Calculated properties

Within rVV10, C3H6Cl6Si3 (P-1) (pressure: 0.5 GPa) (remark: without LO-TO splitting) is found to have an ω_max(Γ) of 3029 1/cm.
Within MACE-MPA-0 (machine-learned potential), TaV2W2Si10 (I4/mmm) is found to have a lowest zone-center optical phonon frequency (negative if imaginary) of 61.25 1/cm.
Within optPBE-vdW, MnZn2WO6 (P1) (↑↑ spin arrangement) is found to have a maximum local spin moment of 4.266 Bohr magnetons.
C16H8F6O6S2 (P-1) (at 1.5 GPa) was studied in HSE06+D3, where its calculated smallest valence-to-conduction band gap at the same k-point equals 2.590 eV.
Within r²SCAN+D4, Kr (P63/mmc) (at 8 GPa) is found to have a calculated VBM–CBM gap of 8.74 eV. In experiments on Kr (solid, Fm-3m) at ambient pressure, the band gap is 11.7 eV.
Within DFT (PBEsol), Mg2La2Sb2P (I4/mmm) is found to have a calculated VBM–CBM gap of 0.00 eV.
Within HSE06 hybrid DFT, La2FeSn (Pnma) is found to have a calculated VBM–CBM gap of 0.00 eV.
Within MS-PBEl, KLuO2 (R-3m) is found to have a cell volume per atom of 15.7 Å3/atom.
Cs2InH5 (P4/mmm) was studied in HSE06 hybrid DFT, where its cell parameter a equals 6.568 Å, its unit cell dimension c equals 4.131 Å, its crystallographic density D_x equals 3.593 g/cm³, its average nearest-neighbour interatomic distance equals 2.242 Å, its shortest bond length from In to its first coordination sphere equals 1.920 Å and its maximum distance from In to its first-shell neighbors equals 2.066 Å.
Within PET-OMat-S (machine-learned potential), La2FeIr4Ga3 (P-4m2) (remark: not the ground state) is found to have a G_VRH of 34.44 GPa, an isotropic Young's modulus in the Voigt–Reuss–Hill (VRH) scheme of 94.96 GPa, a C11 of 171.1 GPa, a C12 of 97.35 GPa, a C13 of 114.6 GPa and a C33 of 184.0 GPa.
YLuAu2In4 (Amm2) was studied in MACE-MPA-0 (machine-learned potential), where its G_VRH equals 24.50 GPa, its isotropic Young's modulus in the Voigt–Reuss–Hill (VRH) scheme equals 66.32 GPa, its ν_H equals 0.354, its polycrystalline longitudinal sound velocity equals 3.282 km/s, its transverse elastic wave velocity in the polycrystal equals 1.562 km/s and its Debye characteristic temperature from elastic data equals 183.7 K.
Nb3CrN3 (Immm) was studied in SevenNet-l3i5 (machine-learned potential), where its lowest zone-center optical phonon frequency (negative if imaginary) equals -249.0 1/cm.
Within rMS-RPBEl, Sr4Al5Si (Amm2) is found to have a calculated VBM–CBM gap of 0.00 eV.
Nb3RuMo4 (P4/mmm) was studied in DFT (PBEsol), where its C33 equals 384.6 GPa, its C44 equals 72.52 GPa, its ν_H equals 0.355, its polycrystalline longitudinal sound velocity equals 5.925 km/s, its transverse elastic wave velocity in the polycrystal equals 2.810 km/s and its Debye characteristic temperature from elastic data equals 374.5 K.
Within DFT (PBEsol), FeCoGa (P3m1) is found to have a crystallographic density D_x of 9.078 g/cm³, an average nearest-neighbour interatomic distance of 2.421 Å, a cell parameter a of 3.979 Å, a unit cell dimension c of 4.922 Å and a mean first-shell distance ⟨R⟩ for the Ga site of 2.551 Å.
TiGeSe (P4/nmm) was studied in BEEF-vdW, where its cell volume per atom equals 17.5 Å3/atom.
Within PBEsol+DMFT, BaVNiP2 (I-4m2) (-2% (001) biaxial strain) is found to have a calculated VBM–CBM gap of 0.00 eV.
Cd2SiGeO6 (R-3) (R-3-ordered, unlike-pair fraction 100%) was studied in r2SCAN meta-GGA, where its CBM effective mass equals 0.26 m₀.
Y6Ga2N (Fm-3m) was studied in HSE06 hybrid DFT, where its cell volume per atom equals 24.0 Å3/atom.
Within SevenNet-0 (machine-learned potential), W6Cu7 (R-3m) (+3% uniaxial strain along [1-100], other dimensions held) is found to have an elastic strain energy of 10.24 meV atom⁻¹ and an axial stress under uniaxial loading (tensile positive) of 8.424 GPa.
Within AM05, TaNbCo2Al4 (P-4m2) is found to have a cell volume per atom of 14.3 Å3/atom.
Within r2SCAN meta-GGA, CrRh2 (Pnma) is found to have a lowest zone-center optical phonon frequency (negative if imaginary) of 109.1 1/cm.
Mn3Fe2IrSi6 (C2/m) was studied in SevenNet-0 (machine-learned potential), where its lowest zone-center optical phonon frequency (negative if imaginary) equals 66.44 1/cm.
Within HSEsol, D019 WCo3 (P63/mmc) (-1.2% biaxial strain in the (0001) plane) (remark: doubtful) is found to have a cell volume per atom of 11.0 Å3/atom. Experimentally, unstrained WCo3 (P63/mmc) has a volume of 11.69 Å³/atom (diffraction).
Within SCAN+rVV10, CsMgIrCl6 (P312) is found to have an E_f of -1.57 eV atom⁻¹.
TaFeIrNi (Pmmm) was studied in DFT-LDA (remark: without LO-TO splitting), where its ω_max(Γ) equals 259 1/cm.
Within HSE06 hybrid DFT, Mg2Be4Se3Te3 (P3m1) is found to have a calculated VBM–CBM gap of 1.95 eV.
Within PET-OMat-S (machine-learned potential), FePt2Ni (P4/mmm) (-1.5% (001) biaxial strain) is found to have a cell volume per atom of 13.2 Å3/atom.
barium titanium selenide (P3m1) was studied in r2SCAN meta-GGA, where its cell volume per atom equals 27.2 Å3/atom.
Within DFT (PBEsol), TaRuNiPt (Pmmm) is found to have a cell volume per atom of 13.9 Å3/atom.
Within r2SCAN meta-GGA, Ga3AlN3Sb (Pm) is found to have a crystallographic density D_x of 5.269 g/cm³, an average nearest-neighbour interatomic distance of 1.999 Å, a cell parameter a of 5.188 Å, a cell length b of 3.255 Å, a unit cell dimension c of 7.464 Å and a conventional unit cell angle β of 91.11 deg.
Co3NiSe4S4 (C2/m) was studied in r²SCAN+rVV10, where its cell volume per atom equals 16.4 Å3/atom.